Simulation summary

With B3LYP, we obtain for spessartine (Mn3Al2Si3O12) a spin moment of Mn of 4.35 μB.

With r2SCAN+U+rVV10 with independent particles and HSE06's gap, where absorption reaches 1 per μm, we obtain for monoclinic CrCl3 (chromium chloride) [#12] (on the r2SCAN+U+rVV10 structure) (remark: by direct transitions alone, 0.13 eV above the indirect gap) a calculated optical gap of 3.99 eV. In experiments on it, the optical gap is 3.1 eV (monoclinic layered, optical transmission).

With HSE06, we obtain for monazite EuPO4 an elastic constant C33 of 178 GPa, an elastic constant C44 of 58.2 GPa and an elastic constant C66 of 55.0 GPa.

Calculations on NaCl-type BaTe with LDA yield a formation energy of -1.81 eV/atom. When it is measured, the formation enthalpy is -64.4 kcal/mol (298 K).